GGA-PBEsol gives GaIn2As2Sb (P3m1) (on the lattice of In2GaP2Sb) a DOS near EF (about ±0.2 eV) of 0.063 states/eV per atom.
GGA-PBEsol predicts that AlTlF4 (P4/mmm) (+3% uniaxial strain along [001]) has a lattice constant a of 3.631 Å, a lattice constant c of 6.509 Å, a crystal density of 5.948 g/cm3, a mean nearest-neighbour distance of 1.997 Å, a minimum first-shell coordination distance d_min of Al of 1.800 Å and a maximum first-shell Al–neighbour separation r_max of 1.815 Å. In the lab, unstrained AlTlF4 (P4/mmm) shows a = 3.659, c = 6.438 Å (diffraction). In the lab, unstrained AlTlF4 (tetragonal, P4/mmm) shows a density of 6.09 g/cm³.
GLLB-SC gives Zn5MgO6 (P3m1) an orientationally averaged effective hole mass (harmonic average) of 0.912 m₀.
MACE-MPA-0 (machine-learned potential) predicts that Pb2HfTiO6 (R3m) has an energy relative to the P4/mmm phase of -26.07 meV per atom.